Calculated properties

At the DFT (PBEsol) level, Ti₄CN₃ in Pm3̄m (at 2.5 GPa) shows a volume of 9 Å³/atom.
According to DFT (PBEsol), CdZnSSe in Pmm2 (+2.4% uniaxial strain along [010]) has a volume of 24 Å³/atom.
According to DFT (PBEsol), a two-dimensional crystal of MnBiSbTe₄ has an electron effective mass of 0.70 m_e.
At the r2SCAN meta-GGA level, Ag₁₁CuSn₄ in Fmm2 (+3% biaxial strain in the (010) plane) shows a density of states within about 0.4 eV of the Fermi level of 0.255 states/eV per atom, an energy relative to the unstrained cell of 12.65 meV/atom and a mean in-plane stress, positive in tension of 3.564 GPa.
In the lab, FeNi (alloy, Fm-3m) shows a saturation moment per atom of 1.64 μB (magnetic induction). According to DFT (PBEsol), FeNi in R3̄m has a magnetic moment of 1.5 μB/atom.
At the DFT (PBEsol) level, FeCoB2 in P21/m (-3% biaxial strain in the (100) plane) shows a longest distance from Co to its first shell of neighbours of 2.174 Å and a strain normal to the (100) plane of 3.071 %.
According to DFT (PBE), Nd₂Ni₁₇C₃ in R3̄m has a lattice constant a of 8.659 Å and a lattice constant c of 12.20 Å.
At the DFT (PBEsol) level, NbTiN₂ in P4/mmm (+1% biaxial strain in the (100) plane) shows a lattice constant c of 4.347 Å, a density of 6.962 g/cm³, a mean distance to the nearest neighbour of 2.152 Å, a shortest distance from N to its first shell of neighbours of 2.152 Å, a longest distance from N to its first shell of neighbours of 2.174 Å and a strain normal to the (100) plane of -0.677 %.